First-principles data

HfNAt (Pmmn)
functional: r2SCAN+D3(BJ)
unit cell dimension a: 3.754 Å
unit-cell parameter b: 4.100 Å
length of lattice vector c: 9.695 Å
ρ_calc: 8.957 g/cm³
mean nearest-neighbor separation: 2.430 Å
average bond length from At to its 2 closest atoms: 3.031 Å

stannite Ag2ZnSnTe4
functional: PET-MAD-S 1.6 (machine-learned potential)
GH: 15.24 GPa
VRH Young's modulus: 40.89 GPa
C11: 52.75 GPa
C12: 36.80 GPa
C13: 36.79 GPa
C33: 61.78 GPa

MgGeO3 (magnesium metagermanate) (P2_1/m, monoclinic), (001) plane strained biaxially by +3.6%
functional: LMBJ
calculated min. direct gap: 5.574 eV
experiment: unstrained MgGeO3 (Pbca): optical gap 5.68 eV (polycrystal, 295 K, diffuse reflectance)

ZnRh2NiC (P4/mmm)
functional: MACE-MPA-0 (machine-learned potential)
remark: without LO-TO splitting
highest optical phonon frequency at Γ: 515 cm^-1

FrRbLuInI6 (F-43m, cubic)
functional: PET-MAD-S 1.6 (machine-learned potential)
ΔEf: -1.55 eV per atom

Zr4AuGaN2 (P-6m2, hexagonal)
functional: DFT (r2SCAN)
resistivity ρ at 300 K: 39.7 micro-ohm cm

TaAlIr3 (Cmcm, orthorhombic)
functional: OFR2
atomic volume: 14.8 A^3/atom

Ir3Ge (I4/mcm, tetragonal)
functional: WC
DOS within ~0.4 eV of EF: 0.639 states/eV per atom

ScGaF6 (R-3, rhombohedral)
functional: DFT-LDA
ΔEf: -3.50 eV per atom

Sn2Cu (C2/c, monoclinic)
functional: hybrid DFT (HSE06)
calculated band-gap energy: 0.00 eV

Ti4AuSnC2 (P-6m2), on the lattice of V4AuSnC2
functional: DFT (r2SCAN)
resistivity ρ at 300 K: 39.3 micro-ohm cm

AlB2N3 (P6_3mc, hexagonal), at 8 GPa
functional: hybrid DFT (HSE06)
calculated min. direct gap: 6.714 eV

SO2 (sulfur dioxide) (P2_12_12_1, orthorhombic), strained +3% in shear between [001] and [010]
functional: HSE06+D3
remark: without LO-TO splitting
highest optical phonon frequency at Γ: 1364 cm^-1
experiment: unstrained SO2 (Aea2): highest zone-centre phonon 1322 cm⁻¹ (infrared absorption)

CrW3Sb8 (P422, tetragonal)
functional: MACE-MPA-0 (machine-learned potential)
remark: not the ground state
aggregate shear-wave velocity VS: 2.211 km/s
elastic Debye temperature θD: 266.6 K

CoGe2 (cobalt digermanide) (Cmce, orthorhombic), (100) plane strained biaxially by +1.5%
functional: DFT (PBEsol)
DOS within ~0.4 eV of EF: 0.467 states/eV per atom
energy difference ΔE with respect to the unstrained lattice: 5.137 meV atom⁻¹
mean in-plane stress σ∥ (positive = tensile): 3.808 GPa

CsPbCO3F (P-6m2), +0.5% biaxial strain in the (0001) plane
functional: HSE06+BSE
binding energy Eb of the lowest-energy direct exciton: 0.680 eV
EX (lowest bright state): 4.346 eV
refractive index at 589 nm including excitonic effects: 2.004